Simulation summary

hybrid DFT (HSE06) gives TlLuMo2O8 (thallium lutetium molybdenum oxide) (P-3m1) a calculated least direct gap of 5.08 eV.

hybrid DFT (HSE06) predicts that half-Heusler LiGaSi has a calculated least direct gap of 2.14 eV.

DFT (PBE) predicts that 2H-WTe2 (P63/mmc) has a calculated least direct gap of 1.00 eV.

hybrid DFT (HSE06) gives neodymium scandate (Pnma) (remark: 4f levels left out) a calculated least direct gap of 6.15 eV. Measurements on NdScO3 (Pnma) find a band gap of 5.52 eV (film, ellipsometry).

hybrid DFT (HSE06) gives Li7Ag2Bi3 intermetallic (Imm2) a calculated least direct gap of 0.16 eV.

r2SCAN+D4 predicts that As2F4 (Pnnm) has a calculated least direct gap of 1.00 eV.

hybrid DFT (HSE06) gives lanthanum sulfide iodide (R-3m) a calculated least direct gap of 3.88 eV.

r2SCAN+rVV10 predicts that KBaBr3 (R-3) has a calculated least direct gap of 5.04 eV.

hybrid DFT (HSE06) gives KB3O5 (C2) a calculated least direct gap of 6.73 eV and a density of 2.27 g/cm³.

hybrid DFT (HSE06) gives Li18Ge4O17 (I-4) a calculated least direct gap of 6.05 eV.

hybrid DFT (HSE06) gives Rb3LaSb2 (rubidium lanthanum antimonide) (Ibam) a calculated least direct gap of 1.52 eV.

hybrid DFT (HSE06) gives BaSn2 (P63mc) a calculated least direct gap of 0.35 eV.

hybrid DFT (HSE06) gives Ba2CePaO6 (barium cerium protactinium oxide) (C2/m) a calculated least direct gap of 2.94 eV.

r2SCANh predicts that Li2ZnO2 (lithium zinc oxide) (P4_2/nmc) has a calculated least direct gap of 4.05 eV, a density of 3.88 g/cm³ and an energy above competing phases of 44 meV/atom.

DFT (r2SCAN) predicts that RbIO4 (I41/amd) has a calculated least direct gap of 3.45 eV.

DFT (r2SCAN) gives La2IrO6 (lanthanum iridium oxide) (P2_1/c) a calculated least direct gap of 0.85 eV.

hybrid DFT (HSE06) gives SbSeI (P3m1) a calculated least direct gap of 1.67 eV.

r2SCAN+U+rVV10 predicts that TiWBr6 (titanium tungsten bromide) (P4_2/m) has a calculated least direct gap of 1.60 eV.

DFT (r2SCAN) gives thortveitite-type indium disilicate a calculated least direct gap of 3.63 eV.

hybrid DFT (HSE06) predicts that Cs3Sc2Br9 (cesium scandium bromide) (R-3m) has a calculated least direct gap of 4.15 eV.

hybrid DFT (HSE06) gives Na2SnSe3 (Cc) a calculated least direct gap of 2.13 eV.

hybrid DFT (HSE06) gives PdBrF (Pmmn) a calculated least direct gap of 2.03 eV.

DFT (r2SCAN) predicts that MnVF6 (manganese vanadium fluoride) (P2_1/c) has a calculated least direct gap of 0.43 eV.

DFT (r2SCAN) predicts that RbMgVO4 (rubidium magnesium vanadium oxide) (R3) has a calculated least direct gap of 4.35 eV.